Computed values

Formula, Symmetry, Case, Theory, Remark, Calculated lowest direct bandgap [eV], experimental value
SnBrI3, "P2_1, #4", under an applied pressure of 4 GPa, HSE06+D3(BJ), doubtful, 2.127, -
B5N4Sb, "I-4, #82", -, DFT (PBEsol), -, 2.619, -
ZnO, -, -, DD-r2SCANH, -, 3.321, band gap = 3.37 eV (wurtzite)
KClF6, "R-3, #148", uniaxial [11-20] strain of +1.5%, HISS, -, 4.916, -
MgTe, "R-3m, #166", uniaxial [11-20] strain of +1%, vdW-DF, -, 2.368, unstrained MgTe (F-43m): band gap = 3.67 eV (2 K)
m-LaNbO4, -, -, MN12-SX, -, 5.606, "optical gap = 4.35 eV (from a fit that allows for excitons, at an unstated temperature, by diffuse reflectance, on a powder)"
Ca3S2BrCl, "Cm, #8", -, DD-RSH-CAM+SOC, -, 5.734, -
CdBi2HfO6, R3, on the lattice of MgBi2HfO6, HSE06 hybrid DFT, -, 4.325, -
beta-Si3N4, -, under +1.12% shear between [0001] and [11-20], r2SCAN meta-GGA, -, 5.205, "unstrained Si3N4 (c (cubic), Fd-3m): band gap = 4.8 eV"
Ga7P2As3Sb2, "R3m, #160", -, HSEsol, -, 0.259, -
Al2AsSb, "P-4m2, #115", in the unit cell of Ga2AsSb, PBE0, -, 1.971, -
Ag2Al2Se3Te, "C2, #5", "under biaxial strain of -3% in the (001) plane, other dimensions fixed", SCAN, -, 1.811, -